In₂Al₂N₃P (space group Pmm2), germanium on the nitrogen site (site 1 of 3), 16.7% Ge by r²SCAN => electronic density of states near the Fermi level (within about 0.4 eV) 0.251 states/eV per atom
Cs₃RbF₄ (space group Pm-3m), potassium on the rubidium site, 1 in 4 by PBEsol => lattice parameter along the a axis 5.872 Å, ⟨dNN⟩ (dopant site, 6-fold coordination) 2.859 Å, lattice volume change on a per-atom basis -0.637 %
TaW₃Se₈ (space group Pmm2), bismuth on the selenium site (site 2 of 4), 12.5% Bi by PBE+D3(BJ) => electronic density of states near the Fermi level (within about 0.4 eV) 0.253 states/eV per atom
corundum-type In₂S₃(0001), 11.7 Å film by PBE0@PBE => CBM depth below vacuum 5.39 eV
CuNbO₃(11-20) (space group R-3c), 10.3 Å film by PBEsol => mean nearest-neighbor separation 1.878 Å, z_max − z_min of the slab's atomic positions 10.22 Å, minimum nearest-neighbour distance 1.787 Å
TaSiC₂ (space group P3m1), vanadium on the tantalum site, 1 in 9 by PBEsol => electronic density of states near the Fermi level (within about 0.4 eV) 0.411 states/eV per atom
Heusler Co2MnSi (space group Fm-3m), (110) surface, 7.9 Å film by r²SCAN (remark: doubtful: it includes the strain energy of another functional's geometry) => surface energy γ 2.52 J m⁻²
Ag3PS4 (space group Pmn21), (100) surface, 3.8 Å film by r²SCAN => theoretical VBM–CBM gap 2.01 eV [lab value: bulk Ag3PS4 (Pmn21): band gap = 2.43 eV (powder, diffuse reflectance)]
ZnGeN₂(11-20) (space group R3m), 9.7 Å film by BLYP => CBM depth below vacuum 4.75 eV
MoSeTe (space group P-6m2), V substituting for Mo (next to 6 Se), 1 in 8 by optB88-vdW (remark: doubtful) => theoretical widest DOS gap near the Fermi level EF 0.514 eV
YScTa₂O₈ (space group P2), zirconium on the scandium site, 1 in 4 by SevenNet-0+D3(BJ) (machine-learned potential) => substitution energy E_sub 0.70 eV
NbMo₃S₇Se (space group P3m1) by GFN1-xTB (tight binding) (remark: doubtful: it relaxed to a cell whose proportions differ from the given one's by over 8%) => electronic density of states near the Fermi level (within about 0.4 eV) 0.270 states/eV per atom
SnHfO₄ (space group Cmmm) by r²SCAN => lattice parameter along the a axis 6.769 Å, lattice constant b 6.819 Å, unit-cell parameter c 3.198 Å, calculated density 8.128 g/cm³, mean nearest-neighbor separation 2.071 Å, minimum nearest-neighbour distance 2.066 Å
Y3Sc5N8 (space group Cmm2) by MACE-MPA-0 (machine-learned potential) => arithmetic mean of the Voigt and Reuss shear moduli 144.5 GPa, VRH Young's modulus 345.4 GPa, polycrystalline Poisson's ratio ν (Hill average) 0.195
TaNO(001) (space group C2/m), 12.8 Å film by PBEsol => surface energy γ 1.26 J m⁻²
Sb₂Te₃ (space group R-3m), neutral hydrogen in an interstitial position, 35-atom cell, Sb-rich by LDA => E_f 0.79 eV